DFT results

When In3P2As(100) surface in I-4m2, No. 119 (6.4 Å thick film) is calculated with HSE06@PBE, the electron affinity (EA) is 4.27 eV.
When InScYN3(110) surface in I4mm, No. 107 (9.4 Å thick film) is calculated with PBEsol, the electron affinity (EA) is 2.89 eV.
When the (110) surface of rock-salt TlBr in Fm-3m (18.6 Å film) is calculated with HSE06@PBE, the electron affinity (EA) is 2.83 eV.
We ran PBE+D3(BJ) on Al3Ga2As4Sb(11-20) surface in R3m, No. 160 (4.1 Å thick film) and found that its electron affinity (EA) is 3.57 eV.
We ran LDA on the (11-20) surface of Ga2AlPAs2 in P3m1 (5.9 Å film) and found that its electron affinity (EA) is 5.08 eV.
We ran PBEsol on the (001) surface of rock-salt CsCl in Fm-3m (6.9 Å film) and found that its electron affinity (EA) is 1.07 eV.
We ran LDA on TiO2-II(100) surface in Pbcn, No. 60 (4.5 Å thick film) and found that its electron affinity (EA) is 5.08 eV. In the lab, TiO2 (phase not stated) shows an electron affinity of 4.1 eV (from conduction band minimum versus vacuum).
We ran HSE06@PBE on NaCl-type CaSe(001) surface (14.7 Å thick film) and found that its electron affinity (EA) is 2.13 eV. Measurements on CaSe (Fm-3m) find an electron affinity of 2.32 eV (temperature dependence of conductivity and thermionic emission).
When a nanosheet of Bi2BrICl4 is calculated with HSE06@PBE (remark: doubtful), the electron affinity (EA) is 3.94 eV.
We ran optB86b-vdW on monoclinic Ga2O3(100) surface (17.9 Å thick film) and found that its electron affinity (EA) is 4.91 eV. In experiments on the (100) surface of Ga2O3 (C2/m), the electron affinity is 4 eV (single crystal, (100) face, photoemission spectroscopy).
When 3C-SiC(110) surface (9.2 Å slab, dangling bonds saturated with H) is calculated with r2SCAN, the electron affinity (EA) is 2.83 eV.
We ran PBEsol on In5PAs4(100) surface in I-4m2, No. 119 (8.6 Å thick film) and found that its electron affinity (EA) is 4.07 eV.
When HfSiC2(11-20) surface in R3m, No. 160 (4.9 Å thick film) is calculated with PBEsol, the electron affinity (EA) is 3.70 eV.
We ran optB88-vdW on a nanosheet of GaInS2 in P63mc, No. 186 (3L) (remark: doubtful) and found that its electron affinity (EA) is 5.16 eV.
We ran PBE on the (010) surface of MgCd3S2Se2 in Cm (8.4 Å film) and found that its electron affinity (EA) is 4.10 eV.
When Al2InNP2(11-20) surface in P3m1, No. 156 (3.7 Å thick film) is calculated with PBEsol+D3(BJ), the electron affinity (EA) is 3.71 eV.
We ran PBE on SnGe(110) surface in F-43m, No. 216 (4.3 Å slab, dangling bonds saturated with H) and found that its electron affinity (EA) is 3.55 eV.
When SnSiGe2(110) surface in I-42d, No. 122 (8.3 Å slab, dangling bonds saturated with H) is calculated with PBEsol, the electron affinity (EA) is 3.59 eV.
We ran rVV10 on a sheet of Ga2TeSe in R3m (1 layer) (remark: doubtful) and found that its electron affinity (EA) is 4.23 eV.
We ran HSE06@PBE on SnSiO4(110) surface in I41/amd, No. 141 (9.3 Å thick film) and found that its electron affinity (EA) is 5.86 eV.
When Vac_Se^{×} (6-fold site) in a sheet of Sb2Se2Te (supercell of 35 atoms at an in-plane biaxial strain of -1.5%) is calculated with WC (remark: doubtful), the electron affinity (EA) is 4.72 eV.
We ran LDA on ScYLa2O6(010) surface in Cm, No. 8 (3.7 Å thick film) and found that its electron affinity (EA) is 1.70 eV.
When a slab cut parallel to the (11-20) plane of AlGaInAs3 (approximately 8 Å thick, indexed in the unit cell of the ordered structure) is calculated with PBE, the electron affinity (EA) is 3.86 eV.
We ran PBE+D3(BJ) on a nanosheet of Bi3SbSe2Te4 in Pm, No. 6 (2L) (remark: doubtful) and found that its electron affinity (EA) is 4.45 eV.
We ran PBE+D3 on a nanosheet of HgSnSe2 in Cm, No. 8 (4L) and found that its electron affinity (EA) is 4.82 eV.
We ran LDA on a nanosheet of InSe in R3m, No. 160 (1 layer thick) and found that its electron affinity (EA) is 4.52 eV. As measured, InSe (layered, R3m) has an electron affinity of 4.45 eV (few layers).
We ran HSE06@PBE on a nanosheet of HgSbS3 in P-1, No. 2 (1 layer thick) and found that its electron affinity (EA) is 4.67 eV.
When BaCaS2(11-20) surface in R-3m, No. 166 (8.5 Å thick film) is calculated with PBEsol, the electron affinity (EA) is 2.08 eV.
When a slab cut parallel to the (110) plane of PbSe (~13 Å thick, outermost Pb replaced by Ge) is calculated with HSE06@PBE, the electron affinity (EA) is 4.56 eV.
We ran AM05 on orthorhombic MgSiN2(100) surface (13.2 Å thick film) and found that its electron affinity (EA) is 2.26 eV.
We ran HSEsol on the (0001) surface of ScInO3 in R-3 (4.8 Å film) and found that its electron affinity (EA) is 2.80 eV.
We ran PBEsol on the (11-20) surface of LaYS3 in P3m1 (6.7 Å film) and found that its electron affinity (EA) is 2.38 eV.